Computed values

In experiments on unstrained TiSrO3 (cubic perovskite, Pm-3m), the band gap is 3.3 eV (indirect, approximate). revPBE gives TiSrO3 (space group Amm2, #38) (+3% uniaxial strain along [001]) a computed band-gap energy of 2.27 eV.
Experiment gives AgY (B2 (CsCl type), Pm-3m) a band gap of 0 eV (a metal, no gap). PW91 predicts that AgY (space group Cmcm, #63) has a computed band-gap energy of 0.00 eV.
LDA+U gives CsRbMnHgF6 (space group P42/mmc) a computed band-gap energy of 0.00 eV.
HSE predicts that PbSrBr4 (space group P4/nmm, #129) (at 4 GPa) has a computed band-gap energy of 3.06 eV.
mBJ predicts that TiZr3O8 (space group Amm2, #38) (at 4 GPa) has a computed band-gap energy of 3.71 eV.
r²SCAN+D3(BJ) gives SnGeS2Se2 (space group Pm) (+2.4% uniaxial strain along [001]) a computed band-gap energy of 0.49 eV.
PBE+U predicts that RuTiO3 (space group R3c, #161) (at 5 GPa) has a computed band-gap energy of 0.50 eV.
r²SCAN+rVV10 gives NbTaN2 (space group Pmmn, #59) a computed band-gap energy of 0.00 eV.
LDA predicts that Ta2Br (space group C2/m, #12) has a computed band-gap energy of 0.00 eV.
In the lab, PbCl2 (Pnma) shows a band gap of 4.86 eV (probably a direct gap, at an unstated temperature, from optical spectra, on microcrystals embedded in NaCl). HSE06@PBE predicts that PbCl2 (space group P42/mnm) has a computed band-gap energy of 3.95 eV.
In experiments on unstrained AgAlTe2 (I-42d), the band gap is 2.27 eV (300 K, room-temperature measurement quoted from Tell et al.). PBE+D3(BJ) gives AgAlTe2 (space group I-42d) (+1.5% biaxial strain in the (001) plane) a computed band-gap energy of 1.31 eV.
WC gives NiPtGeSi (space group Pm, #6) (at 10 GPa) a computed band-gap energy of 0.00 eV.